Calculated properties

PBEsol, from the optical spectrum run on CaCu₂Al₂ [I4/mmm], wavelength: 555, thickness: 10 finished: plasma frequency of the conduction electrons = 6.59 eV
r2SCAN meta-GGA run on Sr₂UN₃Cl [P6̄m2] finished: magnetic moment = 0.00 Bohr magnetons per atom
r2SCAN meta-GGA run on KLiS [P4/nmm] finished: cell volume per atom = 21.5 Å^3/atom
HSE06 hybrid DFT run on Ba₃HfS₅ [P4/mmm] finished: calculated bandgap energy = 1.56 eV
r2SCAN meta-GGA run on Ti3Mn3BP2 [P-62m] finished: ΔE_f = -0.89 eV atom⁻¹
DFT (PBEsol) run on BaCd2Pb2 [I4/mmm] finished: cell volume per atom = 30.4 Å^3/atom
r2SCAN meta-GGA run on LuNiPH [P4/nmm] finished: magnetic moment = 0.00 Bohr magnetons per atom
r²SCAN+rVV10 run on La2Os2I [R-3m] finished: cell volume per atom = 28.5 Å^3/atom
r2SCAN meta-GGA run on InGaS₂ [C2/m] finished: cell volume per atom = 24.5 Å^3/atom
r2SCAN meta-GGA run on Sc₂ZrTe₃ [P6₃/mmc] finished: hyperbolic bandwidth = 0.00 eV, metric chroma (C*) = 30, L* value = 62, CIE a* = 21, b* color value (+ yellow, − blue) = 21, smallest principal plasma frequency ħω_p = 3.43 eV
r2SCAN meta-GGA run on ZrSnO₄ [Pnc2] finished: max. k_t² = 2.8 %, maximum longitudinal piezoelectric coefficient d_33 = 11.2 pC/N, maximum longitudinal piezoelectric constant e_33 = 0.95 C/m², largest thin-film transverse piezoelectric coefficient e31,f = 1.27 C/m², largest g_33 over all crystal orientations = 68.3 mV m/N, maximum energy harvesting figure of merit e31,f²/ε = 9.7 GPa
r²SCAN with independent particles and HSE06's gap, at 589 nm run on MgAsS₃ [C2/m] finished: double refraction at 589 nm (if that is longer than the direct-gap wavelength) = 0.367, refractive index at 589 nm (for photon energies below the direct gap) = 2.48
r2SCAN meta-GGA run on Na₃Sb(AsF₆)₂F₆ [P3̄] finished: ΔE_f = -2.63 eV atom⁻¹
HSE06 hybrid DFT run on Li₂Ti₆O₁₃ [C2/m] finished: calculated E_g (direct) = 4.65 eV [experiment: band gap 3.52 eV (powder)]
r2SCAN meta-GGA run on BaNb2O5 [I-4m2] finished: ratio of the second-largest to the largest principal plasma energy = 1, imaginary part of the interband dielectric function averaged over 800–2500 nm = 2.1, spectrally averaged (700–1350 nm) volume-normalised absorption of a small nanosphere in water = 24.8 μm² per μm³, spectrally averaged (400–700 nm) volume-normalised absorption of a small nanosphere in water = 18.7 μm² per μm³
DFT (PBEsol) run on AuCdSb [F4̄3m] finished: D_calc = 10.18 g/cc, Fermi-level density of states = 0.28 per eV per atom
r²SCAN+rVV10 run on CaC2-type LuC₂ finished: spin polarization of the current (negative for minority spin) = 0.0 %, Fermi velocity (RMS average) = 10.97 10⁵ m/s, minimum plasma frequency over all directions = 6.96 eV, bulk resistivity times mean free path, ρ_0λ = 10.1 10⁻¹⁶ Ω m², resistivity × electron MFP, best axis = 8.2 10⁻¹⁶ Ω m², product of bulk resistivity and mean free path along the least favourable axis = 11.5 10⁻¹⁶ Ω m²
HSE06, on the structure from r²SCAN, of the electrons alone, at long wavelengths run on β-CuSCN [P6₃mc] finished: birefringence Δn calculated with HSE06 = 0.468, index of refraction calculated with HSE06 = 2.004
r2SCAN meta-GGA run on MgInP₃O₉ [P6̄c2] finished: cell volume per atom = 13.6 Å^3/atom
DFT (PBEsol) run on LiIn [Pm3̄m] finished: electron-phonon-coupling-weighted log-average phonon energy = 8.7 meV, London penetration depth λ_L in the clean limit = 31 nm, coherence length ξ of the defect-free superconductor = 574 nm, superconducting gap anisotropy on the Fermi surface = 34 %, product λ⟨ω²⟩ of EPC constant and mean square phonon frequency = 166 meV²
r2SCAN meta-GGA run on ScTiB₄ [P6/mmm] finished: highest zone-centre vibrational wavenumber excluding the longitudinal-optical (LO) shift = 860 cm-1, min. optical phonon freq. = 282 cm-1, r.m.s. frequency √⟨ω²⟩ of the vibrational modes = 532 cm-1
r2SCAN meta-GGA run on TbSc₄S₅ [P6₃/mmc] finished: modulus of rigidity = 60 GPa, Young's modulus of elasticity = 152 GPa
r2SCAN meta-GGA run on isoferroplatinum (FePt₃) finished: magnetic moment = 0.00 Bohr magnetons per atom [experiment: FePt3 (disordered, Fm-3m): saturation moment per atom 1 μB (disordered by plastic deformation, 24.9 at.% Fe)]
PBEsol, Reuss's bound at 300 K run on Tl2Ba2O3 [I213] finished: Reuss-averaged bulk modulus at 300 K (PBEsol) = 47.8 GPa